Computed values

Within hybrid DFT (HSE06), Al2AsP (P-4m2) is found to have a theoretical least direct gap of 2.12 eV. tetragonal GaMnSi (#123) was studied in DFT (r2SCAN), where its volume equals 13.6 Å³ per atom. tetragonal W7Ge3 (#123) was studied in DFT (r2SCAN), where its density equals 16.14 g/cm³, its energy above competing phases equals 334 meV/atom, its cohesive energy equals 6.41 eV/atom and its states at Fermi level equals 0.41 per eV per atom. monoclinic GaCO3F (#14) was studied in r2SCAN+rVV10, where its volume equals 11.6 Å³ per atom. Within DFT (r2SCAN), the (013) orthorhombic PtZr4Si4 surface (#38) is found to have a surface energy of 2.01 J/m². orthorhombic Cr4Sb2P3 (#31) was studied in r2SCAN+rVV10, where its volume equals 17.0 Å³ per atom. Ba2MnAuTe2F3 (Cm) was studied in r2SCAN+rVV10, where its energy of formation equals -2.39 eV per atom. Within hybrid DFT (HSE06), tetragonal SrPbSe2O8 (#82) is found to have a theoretical band gap of 5.00 eV. Within DFT (r2SCAN), monoclinic TaHf2O4H4 (#11) is found to have an energy of formation of -1.95 eV per atom. HfNiGa (P-62m) was studied in DFT (r2SCAN), where its energy of formation equals -0.68 eV per atom. orthorhombic Tc2BiNaO6 (#31) was studied in hybrid DFT (HSE06), where its theoretical band gap equals 2.52 eV. orthorhombic RbAgNO3F (#34) was studied in DFT (r2SCAN), where its density equals 3.99 g/cm³, its energy above competing phases equals 28 meV/atom and its cohesive energy equals 3.60 eV/atom. tetragonal Al4FeTi (#123) was studied in a learned potential, on a structure that the potential relaxed and DFT didn't, where its volume by a learned potential, on a structure that it relaxed and DFT didn't equals 14.41 Å³ per atom, its formation energy by a learned potential, on a structure that it relaxed and DFT didn't equals -0.320 eV per atom and its energy above rivals by a learned potential, on a structure that it relaxed and DFT didn't equals 46 meV per atom. Within r2SCANh, InWN3 (Cmme) is found to have a net moment of 0.00 μB per atom. trigonal Al3MgO (#156) was studied in DFT (r2SCAN), where its density equals 2.98 g/cm³, its energy above competing phases equals 30 meV/atom, its cohesive energy equals 4.22 eV/atom and its states at Fermi level equals 0.22 per eV per atom. Within hybrid DFT (HSE06), cubic Ru2Sr2O7 (#227) is found to have a theoretical band gap of 0.00 eV. CeNb2Sb4 (Pbcm) was studied in r2SCAN+rVV10, where its energy of formation equals -0.52 eV per atom. Within r2SCAN+rVV10, Al2TiS4 (R3m) is found to have an energy of formation of -1.32 eV per atom. Within DFT (r2SCAN), monoclinic AuZnF3 (#11) is found to have an energy of formation of -1.79 eV per atom. triclinic ScSiO5B (#2) (spin-unpolarized) was studied in DFT (r2SCAN), where its volume equals 11.4 Å³ per atom. Within r2SCAN+rVV10, monoclinic GaCoYTe5 (#12) is found to have a volume of 29.3 Å³ per atom. monoclinic In3AsS4 (#11) (spin-unpolarized) was studied in r2SCAN+rVV10, where its energy of formation equals -0.61 eV per atom. hexagonal Pd3Ni (#194) was studied in DFT (r2SCAN), where its net moment equals 0.52 μB per atom. Within DFT (r2SCAN), triclinic NbYTlO2 (#1) is found to have a density of 7.70 g/cm³, an energy above competing phases of 137 meV/atom, a cohesive energy of 5.91 eV/atom and a states at Fermi level of 0.24 per eV per atom. Within DFT (r2SCAN), orthorhombic AlTi6C4 (#63) is found to have an energy of formation of -0.84 eV per atom. Within DFT (r2SCAN), tetragonal TiTl4O4 (#86) is found to have a net moment of 0.00 μB per atom. monoclinic Cs5Ge2TeS6 (#14) was studied in hybrid DFT (HSE06), where its theoretical band gap equals 2.18 eV. ZrW2O7 (Pc) was studied in r2SCAN+rVV10, where its volume equals 11.8 Å³ per atom. Within DFT (r2SCAN), trigonal CrMoB4 (#156) (remark: the magnetic order is undecided) is found to have a largest atomic moment of 2.17 μB, a magnetisation of 0.00 T, a size of the spin polarisation at Fermi level of 0.00 % and a lead of parallel spins over the best other order of -3 meV per magnetic atom. triclinic Ga3MoZr (#2) was studied in DFT (r2SCAN), where its volume equals 16.7 Å³ per atom. Sc4Mg3Ag3 (P4/mmm) was studied in DFT (r2SCAN), where its energy of formation equals -0.16 eV per atom. C38-type manganese aluminum germanide was studied in DFT (r2SCAN), where its volume equals 14.9 Å³ per atom. When it is measured, the volume is 15.15 Å³/atom (diffraction).